First-principles data

MgRh$_4$Zr$_3$ (R$\bar{3}$m, #166), neutral magnesium-on-rhodium antisite (Mg$_{\mathrm{Rh}}$) (14-fold site), cell size N$_{atoms}$ = 32 by rMS-RPBEl → mean density of states in a window of roughly ±0.4 eV centred on E$_F$ 0.709 states/eV per atom
AuBaSc (P4/nmm, #129), zirconium on the scandium site (Zr$_{\mathrm{Sc}}$), 1 of 8 replaced by HSE06 → mean density of states in a window of roughly ±0.4 eV centred on E$_F$ 1.056 states/eV per atom
ordered In$_{0.6}$Ga$_{0.4}$P$_{0.6}$Sb$_{0.4}$ (Cm, #8) by r2SCAN (remark: doubtful) → orientationally averaged effective hole mass (harmonic average) 0.092 mₑ
Ba2SiS4 (Ama2), Sb substituting for Si, 1 in 4 by BLYP (remark: doubtful: it includes the strain energy of another functional's geometry) → ΔE$_{sub}$ 2.46 eV
LaPd$_4$Pt$_2$Sb (P$\bar{4}$m2, #115) by r2SCAN → volume per atom 17.5 A^3/atom
ordered Sr$_3$In$_{0.5}$Al$_{0.5}$ (100) surface (I4/mmm, #139), 14.3 Å thick layer by r2SCAN → mean NN distance 3.603 Å, slab thickness between the outermost nuclei 11.79 Å, shortest nearest-neighbor distance 3.382 Å
BaFe2Se4 (I4/m) by vdW-DF-cx (remark: not the ground state; doubtful: it includes the strain energy of another functional's geometry) → enthalpy of formation -0.72 eV atom⁻¹
Mg3NiIn3Ge2 (P-62m), (10-10) surface, 12.5 Å film by r²SCAN+rVV10 → work function φ 3.94 eV
FeIr$_2$Mg (P4/mmm, #123) by rev-vdW-DF2 → mean density of states in a window of roughly ±0.4 eV centred on E$_F$ 0.921 states/eV per atom, max. atomic spin moment m$_s$ 1.920 μB
Ga$_4$InN$_2$P$_2$Sb (Imm2, #44) by SCAN+rVV10 (remark: doubtful: it includes the strain energy of another functional's geometry) → energy of mixing ΔE$_{mix}$ (reference states: InGa$_4$P$_4$Sb and InGa$_4$N$_4$Sb, both in space group Imm2) 126.9 meV atom⁻¹
bismuth orthotantalate (Pnc2, #30), tin on the bismuth site (Sn$_{\mathrm{Bi}}$), 1 of 4 replaced by TASK → net spin magnetization integrated over the cell 1.001 μB, max. atomic spin moment m$_s$ 0.423 μB
ordered Mg$_{0.4}$Cd$_{0.4}$Zn$_{0.2}$S (Imm2, #44), chlorine on the sulfur site (Cl$_{\mathrm{S}}$) (site 5 of 5), 1 of 15 replaced by MACE-MPA-0 (machine-learned potential) → ΔE$_{sub}$ -0.01 eV
In3S4 (Cmmm) by PBEsol → mean density of states in a window of roughly ±0.4 eV centred on E$_F$ 0.136 states/eV per atom
Cd3Se2Te (Imm2), (010) surface, 19.8 Å film by HSE06 → electron affinity (EA) 4.25 eV
Br$_6$Cs$_2$Mn, (111)-oriented film, thickness: approx. 12 Å, indexing: ordered cell, substitution: Rb for outermost Cs by HSE06 → calculated energy gap 1.38 eV
N$_3$Sc$_2$Y (P4/nmm, #129) by vdW-DF-cx (remark: doubtful: it includes the strain energy of another functional's geometry) → enthalpy of formation -2.03 eV atom⁻¹
FeIrRhSc (110) surface (F$\bar{4}$3m, #216), 6.5 Å thick layer by r2SCAN → surface formation energy 1.88 J m-2
Pd$_2$Te$_3$ (R$\bar{3}$c, #167), iodine on the tellurium site (I$_{\mathrm{Te}}$), 1 of 18 replaced by MS-PBEl (remark: doubtful: it includes the strain energy of another functional's geometry) → ΔE$_{sub}$ 0.67 eV
EuH2 (Pnma), (001) surface, 6.9 Å film by PBEsol → calculated energy gap 0.15 eV; vs experiment: bulk EuH2 (Pnma): band gap = 1.85 eV (optical absorption)
ordered In$_{0.5}$Ga$_{0.5}$O (R$\bar{3}$m, #166) by MACE-MPA-0+D3(BJ) (machine-learned potential) → volume per atom 13.1 A^3/atom
CuGeTi (I4/mmm, #139), bismuth on the germanium site (Bi$_{\mathrm{Ge}}$), 1 of 18 replaced by LDA (remark: doubtful: it includes the strain energy of another functional's geometry) → ΔE$_{sub}$ 1.92 eV
AcBiCs$_2$Te$_4$ (P2/m, #10) by r2SCAN → average distance from Cs to its 6 nearest neighbors 3.867 Å
C$_7$Si$_5$Ti$_2$ (R3m, #160), nitrogen on the carbon site (N$_{\mathrm{C}}$) (site 6 of 7), 14.3% N-doped by WC (remark: doubtful) → net spin magnetization integrated over the cell 0.000 μB, max. atomic spin moment m$_s$ 0.000 μB
BaPtZn$_3$ (I4mm, #107), silver on the zinc site (Ag$_{\mathrm{Zn}}$) (5-fold site), 1 of 15 replaced by PBEsol → mean density of states in a window of roughly ±0.4 eV centred on E$_F$ 0.472 states/eV per atom